Formula; Symmetry; Case; Theory; Remark; Result; observed
zinc-blende AsFe; -; -; r2SCAN; -; volume per atom 21.1 Å³/atom; AsFe (Pnma): volume = 13.81 Å³/atom (diffraction)
AlNbO6Pt; Pna2_1, orthorhombic; -; r2SCAN; -; "D_calc 6.61 g/cm³; decomposition energy (negative if stable) 117 meV per atom; cohesive energy (E_coh) 5.79 eV per atom"; -
FeTa3O6F6; R-3; -; r2SCAN+U+rVV10; -; volume per atom 13.6 Å³/atom; -
CoS2; P6_3/mmc, hexagonal; -; r2SCAN; -; ΔH_f -0.35 eV per atom; CoS2 (Pa-3): formation enthalpy = -153.1 kJ/mol (298 K)
BaTe4Ti2; P2/m, monoclinic; (001) surface plane; r2SCAN+rVV10; perhaps lowered by a distortion; surface formation energy 0.45 J/m^2; -
Ag3GeInO5; P-1, triclinic; -; r2SCAN; -; "D_calc 7.33 g/cm³; decomposition energy (negative if stable) 41 meV per atom; cohesive energy (E_coh) 3.96 eV per atom"; -
Zr7C2; P63/mmc; -; r2SCAN; -; "largest atom-resolved magnetic moment 0.10 μ_B; spontaneous magnetization 0.00 T; magnitude of the spin polarization at the Fermi level 0.00 %; energy change from FM to the most stable non-FM ordering -25 meV per magnetic atom"; -
Ge2Mg3Mn2Te7; P3m1, trigonal; -; r2SCAN; -; volume per atom 31.4 Å³/atom; -
LiO4Re; P6_3mc, hexagonal; -; r2SCANh; -; computed VBM–CBM gap 5.83 eV; -
Au2TcTl5; I4/mcm, tetragonal; -; r2SCAN; -; volume per atom 24.1 Å³/atom; -
As2Co2Pr; I4/mmm, tetragonal; -; r2SCAN; "4f moments left out; the magnetic order is undecided"; "largest atom-resolved magnetic moment 0.99 μ_B; spontaneous magnetization 0.27 T; magnitude of the spin polarization at the Fermi level 5 %; energy change from FM to the most stable non-FM ordering 0.0 meV per magnetic atom"; -
Ga2GeO5; Pmmn; -; r2SCAN+U; -; volume per atom 10.6 Å³/atom; -
Ga3LaO6; Pna2_1, orthorhombic; -; r2SCAN+rVV10; -; volume per atom 13.4 Å³/atom; -
BFeW; Pnma, orthorhombic; no spin; r2SCAN; -; volume per atom 10.2 Å³/atom; -
AlBe5Ni12Si6; P3, trigonal; -; r2SCAN; -; "D_calc 6.37 g/cm³; decomposition energy (negative if stable) 22 meV per atom; cohesive energy (E_coh) 4.94 eV per atom; Fermi-level density of states 0.14 per eV per atom"; -
AuScSi; F-43m, cubic; -; r2SCAN; -; volume per atom 19.4 Å³/atom; AuScSi (P-6m2): volume = 17.42 Å³/atom (diffraction)
Cu3NiO5; P-1; -; r2SCAN+U; -; computed VBM–CBM gap 0.00 eV; -
Al3Ca2Mn; P6_3/mmc, hexagonal; double counting: fixed, bands: pbesol, kelvin: 600; PBEsol+DMFT at 600 K with a fixed double counting; -; "spectral weight on magnetic ions normalised to the total at the poorer edge of the DMFT energy gap, assigned 0 if there is no gap or a broad band sets it 0.00 %; average long-lived magnetic moment of the Mn atoms from DMFT 3.24 μ_B"; -
CuLiSe4SnSr; I-4, tetragonal; -; r2SCAN+rVV10; -; magnetic moment 0.00 μB/atom; -
Mn3Te4; Cmmm, orthorhombic; -; r2SCAN; -; energy change from FM to the most stable non-FM ordering 31 meV per magnetic atom; -
CoTe5Ti2; P6_3/mmc, hexagonal; -; r2SCAN+rVV10; -; "D_calc 6.24 g/cm³; decomposition energy (negative if stable) 134 meV per atom; cohesive energy (E_coh) 3.94 eV per atom; Fermi-level density of states 0.58 per eV per atom"; -
AlGaMnSeTe3; P1, triclinic; -; r2SCAN+rVV10; -; volume per atom 29.6 Å³/atom; -
C3F18LiP; P-1, triclinic; -; r2SCAN+rVV10; -; "shear modulus μ 3 GPa; elastic modulus (E) 7 GPa"; -
Ge2MnTi; Pbam, orthorhombic; -; r2SCAN+DMFT at 600 K with a fixed double counting, paramagnetic; -; "gap in the paramagnetic DMFT spectral function 0.0 eV; largest instantaneous local magnetic moment along one axis from DMFT 2.38 μ_B; local magnetic moment at long times in dynamical mean-field theory 1.47 μ_B"; -